Calculated properties

We ran DFT (r2SCAN) on Al5Co4Ni (P4/mmm) and found that its electronic DOS in a window of about ±0.2 eV centered on the Fermi energy is 0.505 states/eV per atom.

We ran DFT-PBEsol on Br3CsSr (P4/mbm) and found that its mean atomic volume is 40 Å³/atom.

As measured, SeSn (Fm-3m) at ambient pressure has a volume of 27.27 Å³/atom (diffraction). When SeSn (I4/m) (at 2 GPa) is calculated with PET-OMat-S (machine-learned potential), the mean atomic volume is 31 Å³/atom.

When HgCl2 (Cmc21) (on the lattice of HgBr2) is calculated with r2SCAN+D3(BJ), the effective mass of electrons is 0.66 mₑ.

We ran HSE12s+SOC on SrPt2AlGe (P4/nmm) and found that its electronic DOS in a window of about ±0.2 eV centered on the Fermi energy is 0.488 states/eV per atom.

When CO2 (alpha-CO2 (cubic), Pa-3) is measured, the highest zone-centre phonon is 2344 cm⁻¹ (film, 65 K, infrared transmission spectroscopy). When CO2-III (Cmce) (at 6 GPa) is calculated with rVV10 (remark: without LO-TO splitting), the maximum zone-center phonon frequency (no LO-TO splitting) is 2320 cm^-1.

As measured, Cr3S4 (C2/m) at ambient pressure has a volume of 15.71 Å³/atom (diffraction). We ran DFT (r2SCAN) on Cr3S4 (R-3) (at 4 GPa) and found that its mean atomic volume is 15 Å³/atom.

When FeCoPt5 (R3m) is calculated with PBEsol+DMFT, the maximum PM-phase persistent d-shell moment is 2.748 Bohr magnetons and the maximum short-time (τ = 0) d-shell moment is 2.931 Bohr magnetons.

We ran HSE06@PBE on KLaZrSnO6 (I-4) (+2% biaxial strain in the (110) plane) and found that its calculated band gap Eg is 5.6 eV.

We ran DFT-PBEsol on AgCoRu6 (Pm-3) (remark: doubtful) and found that its net spin moment is 0.2 μ_B/atom.

We ran SevenNet-0 (machine-learned potential) on Co6NbSc4Ta (I4/mmm) and found that its mean atomic volume is 15 Å³/atom.

When MoNiRu2 (P4/mmm) is calculated with HSE12, the mean atomic volume is 13 Å³/atom.

We ran PBEsol+D3(BJ) on Zn3HgSe4 (Fmm2) (Amm2 order) and found that its effective mass of electrons is 0.06 mₑ.

Experimentally, C5FeO5 (C2/c) has a volume of 16.01 Å³/atom (diffraction). We ran PET-OMat-S+D3(BJ) (machine-learned potential) on C5FeO5 (C2/c) and found that its mean atomic volume is 16 Å³/atom.

We ran DFT-PBEsol on Ti2ZnO (Cmcm) and found that its calculated band gap Eg is 0.0 eV.

We ran DFT-PBEsol on Bi2Hg3KRb2 (R-3m) and found that its mean atomic volume is 35 Å³/atom.